First-principles data

[DFT-HSE06] HfZrSnS6, ultrathin sheet, +2.4% in-plane biaxial strain: computed min. direct gap = 1.823 eV
[DFT-r2SCAN] TiSi2O6 (space group C2), +2% biaxial strain in the (100) plane: ε(0) = 5
[vdW-DF-C09] Mo3Co (space group P4/mmm), in the Fe3Co lattice: DOS within ~0.2 eV of E_F = 1.175 states/eV per atom, mean carrier speed at the Fermi energy = 3.853 10⁵ m/s, spin polarization near E_F = -6.96 %, maximum local spin moment = 0.470 μ_B
[GW (G0W0 from PBE)] In4Se3S (space group P3m1): computed band-gap energy = 1.0 eV
[PET-OMat-S (machine-learned potential)] NaCl-type RbH: formation energy per atom = -0.2 eV atom⁻¹ [experimental value: formation enthalpy = -52.3 kJ/mol (powder, tabulated standard enthalpy of formation)]
[MS2] rhombohedral BiFeO3 (space group R3c), +1% biaxial strain in the (0001) plane: maximum local spin moment = 2.118 μ_B [experimental value: BiFeO3 (R3c): ordered moment = 3.9 μB (for Fe, give or take 0.2, including the spin that spreads onto neighbouring oxygen, at 5 K, by inelastic neutron scattering, on a single crystal)]
[DFT-r2SCAN] In2PSb (space group R3m): volume = 30 Å³ per atom
[HSEsol] LuAlO3 (space group R32): computed band-gap energy = 5.7 eV
[rev-vdW-DF2] ordered PbS0.5Se0.5 (space group R-3m), under an applied pressure of 2 GPa: volume = 27 Å³ per atom
[DFT-HSE06] CuPt-ordered GaP0.5As0.5 (space group R3m): computed band-gap energy = 1.6 eV [experimental value: GaP0.5As0.5 (alloy, F-43m): band gap = 2.0 eV (300 K)]
[WC] zinc-blende Si0.5Ge0.5 (space group F-43m): computed min. direct gap = 1.544 eV
[DFT-PBEsol] Sn7CdO8 (space group Cm) (remark: doubtful: the gap is so narrow that the bands may be crossed or inverted): computed min. direct gap = 0.220 eV